compound & space group & system & functional & remark & result & experiment \\
\hline
HfWO$_4$ & P4/mmm & (101) face, 8.6-Å-thick slab & DFT (PBE) & - & work function 3.82 eV & - \\
cubic stannous telluride & - & - & DFT (PBEsol) & - & lattice constant a 6.286 Å; density 6.586 g/cm³; mean distance to the nearest neighbour 3.143 Å; shortest distance between two atoms 3.143 Å & a = 6.298 Å (cubic), density 6.45 g/cm³ (298 K) \\
ordered GaP$_{0.8}$As$_{0.2}$ & Imm2 & (100) face, 3.9-Å-thick slab & DFT-LDA & doubtful: it includes the strain energy of another functional's geometry & surface energy 0.76 J/m2 & - \\
Si$_3$C & P-4m2 & - & DFT (PBE) & - & density of states within about 0.4 eV of the Fermi level 0.144 states/eV per atom & - \\
β-copper monochloride & - & (10-10) face, 13.2-Å-thick slab & r2SCAN meta-GGA & doubtful: the cells may differ in a second way, such as a distortion that only some of them made, so their differences needn't come from the stated change & mean distance to the nearest neighbour 2.264 Å; distance between the film's outermost nuclei 11.06 Å; shortest distance between two atoms 2.237 Å & - \\
GaNbC$_2$ & P6$_3$mc & neutral point defect V$_\text{Ga}$, 32-atom host supercell & PBE+rVV10L & - & calculated gap between filled and empty levels 0.000 eV & - \\
Ta$_2$NbN$_3$ & P-62m & (10-10) face, 18.0-Å-thick slab & DFT (PBE) & - & density of states within about 0.2 eV of the Fermi level 0.301 states/eV per atom & - \\
MoRuN2 & P63/mmc & (11-20) surface, 4.3 Å film & PET-OMat-S (machine-learned potential) & - & surface energy 1.75 J/m2 & - \\
ordered In₀.₂₅Ga₀.₂₅Al₀.₅Sb & No. 6 & - & PET-OMat-S (machine-learned potential) & - & bulk modulus 44 GPa & - \\
Y3SiF5 & P-62m & neutral Y vacancy, 27-atom cell & DFT-LDA & doubtful & net spin moment of the cell 0.962 μB & - \\
FeCoNi & I4mm & (100) surface, 3.7 Å film & revPBE & - & density of states within about 0.2 eV of the Fermi level 1.135 states/eV per atom; spin polarisation near the Fermi level -72.82 %; largest spin moment on one atom 2.943 μB & - \\
PtNiSi$_2$ & Pmn2$_1$ & (100) face, 14.0-Å-thick slab & revPBE & - & density of states within about 0.2 eV of the Fermi level 0.350 states/eV per atom & - \\
AuSb2 & Pa-3 & (001) surface, 13.6 Å film & DFT (PBE) & - & mean distance to the nearest neighbour 2.767 Å; distance between the film's outermost nuclei 11.63 Å; shortest distance between two atoms 2.741 Å & - \\
AgAl & R-3m & (11-20) face, 8.7-Å-thick slab & r2SCAN meta-GGA & - & work function 4.43 eV & - \\
anatase titanium(IV) oxide & I4$_1$/amd & (100) face, 7.6-Å-thick slab & HSE06 hybrid DFT & - & calculated smallest direct gap 4.349 eV & bulk TiO2 (anatase, I41/amd): smallest direct gap 3.5 eV \\
PbSiO$_3$ (lead(II) metasilicate) & Cm & - & SevenNet-l3i5 (machine-learned potential) & - & volume 15.3 Å³/atom & PbSiO3 (P2/c): volume 14.93 Å³/atom (diffraction) \\
FeTi2S2Se2 & C2/m & - & PET-OMat-S (machine-learned potential) & - & formation energy -1.01 eV/atom & - \\
TiSn$_2$S$_5$Se & P3m1 & point defect As$_\text{S}$ (site 2 of 5), 1 in every 20 substituted & PBE+D3(BJ) & doubtful: the moment doesn't fit the electron count, so bands are partly filled on this k-mesh & net spin moment of the cell 0.763 μB; largest spin moment on one atom 0.207 μB & - \\
ordered W$_{0.5}$Mo$_{0.5}$O$_2$ & Cmmm & - & PBEsol+U & - & density of states within about 0.2 eV of the Fermi level 0.289 states/eV per atom & - \\
VSe$_2$ (vanadium(IV) selenide) & P-3m1 & neutral point defect v$_\text{V}$, 24-atom host supercell & optB88-vdW & - & density of states within about 0.4 eV of the Fermi level 0.653 states/eV per atom; spin polarisation near the Fermi level 6.49 %; net spin moment of the cell 2.494 μB; largest spin moment on one atom 0.651 μB & - \\
PtPdSi$_2$ & Pmn2$_1$ & point defect Zn$_\text{Si}$ (site 1 of 2), 1 in every 16 substituted & optB88-vdW & - & density of states within about 0.4 eV of the Fermi level 0.232 states/eV per atom & - \\
Sc$_2$Te$_3$ (scandium sesquitelluride) & R-3m & sheet, 2 monolayers & PBE+D3(BJ) & - & ionization potential 5.13 eV & - \\
trigonal barium silicide & - & (11-20) face, 4.1-Å-thick slab & PET-OMAD-S (machine-learned potential) & - & surface energy 0.67 J/m2 & - \\
SnSb2Te4 & R-3m & sheet, 1 layer & HSEsol & - & calculated band gap 0.80 eV & - \\